At the HSE06 level, BaFeNiP2 [F222] (remark: doubtful: the cell isn't fully relaxed) shows a calculated bandgap of 0.00 eV.
According to AM05, Cr₂AgSe₄ [Fd3̄m, cubic] (spins tetrahedral) has a calculated bandgap of 0.00 eV.
At the GW (G0W0@HSE06) level, In2Al3PAs4 [Imm2] (+3% biaxial strain in the (001) plane) shows a calculated bandgap of 1.85 eV.
According to HSE06, CrPt12Zn3 [P4/mmm] (-1.5% biaxial strain in the (001) plane) has a calculated bandgap of 0.00 eV.
According to HSE06, CsAgAu₂Se₂ [C2/m, monoclinic] (+1.6% biaxial strain in the (001) plane) has a calculated bandgap of 2.65 eV.
At the OFR2 level, Co₃Ru₃Al₅Ge [Cmm2, orthorhombic] shows a calculated bandgap of 0.00 eV.
According to AM05, Ti₃HfC₄ [Cmmm, orthorhombic] has a calculated bandgap of 0.00 eV.
At the PBEsol+SOC level, Co₄CuAg [P4/mmm, tetragonal] shows a calculated bandgap of 0.00 eV.
According to PBEsol, NiCo₆Ge [P6̄m2, hexagonal] (+1.5% biaxial strain in the (0001) plane) has a calculated bandgap of 0.00 eV.
According to optPBE-vdW, Sr₂Ti₂O₅ [Pmmm, orthorhombic] has a calculated bandgap of 0.00 eV.
At the N12 level, D019 Ti₃Al (-0.5% biaxial strain in the (11-20) plane) shows a calculated bandgap of 0.00 eV. Measurements on unstrained Ti3Al (P63/mmc) find a band gap of 0 eV (metallic, no gap).
At the vdW-DF-C09 level, Hf₅ZrC₂P₂ [Amm2, orthorhombic] (+3% biaxial strain in the (100) plane) shows a calculated bandgap of 0.00 eV.
At the PBEsol level, KCl shows a calculated bandgap of 5.09 eV. In experiments on it, the band gap is 8.69 eV (ambient conditions).
At the WC level, SiC₂N₄ [Pn3̄m, cubic] (+2% biaxial strain in the (001) plane) shows a calculated bandgap of 3.98 eV.
At the HSE06 level, Mn₃HgS₄ [Pmm2, orthorhombic] (on the lattice of Cd3HgS4) shows a calculated bandgap of 1.43 eV.
At the GW (G0W0@PBEsol) level, AlH₃ [R3̄c, rhombohedral] (at 15 GPa) shows a calculated bandgap of 4.44 eV. In experiments on AlH3 (R-3c) at ambient pressure, the optical gap is 3.72 eV (powder, UV-vis diffuse reflectance absorption edge).
At the HSE06 level, Hf₃Zr₃Ge₂Si [P6̄2m, hexagonal] shows a calculated bandgap of 0.00 eV.
According to HSE06, anti-NiAs-type NbN (+1.5% uniaxial strain along [11-20]) has a calculated bandgap of 0.00 eV. When unstrained NbN (δ, cubic, Fm-3m) is measured, the band gap is 0 eV (a metal, no gap).
At the LDA level, In₃AlN₂As₂ [Pm, monoclinic] shows a calculated bandgap of 0.00 eV.
According to LDA, NbMnRuGa [F4̄3m, cubic] (-4.5% biaxial strain in the (001) plane, other dimensions held) has a calculated bandgap of 0.00 eV.
According to LDA, HfNi₄Zn [F4̄3m, cubic] has a calculated bandgap of 0.00 eV.
According to LDA, Ti2SiAsTe2 [P-4m2] has a calculated bandgap of 0.00 eV.
According to PBEsol, Nb₈Ni₃Pt [C2/m, monoclinic] has a calculated bandgap of 0.00 eV.
According to HSE06, Sr₂Hf₂ZrO₈ [C2/m, monoclinic] (on the lattice of Ba2Hf2ZrO8) has a calculated bandgap of 5.60 eV.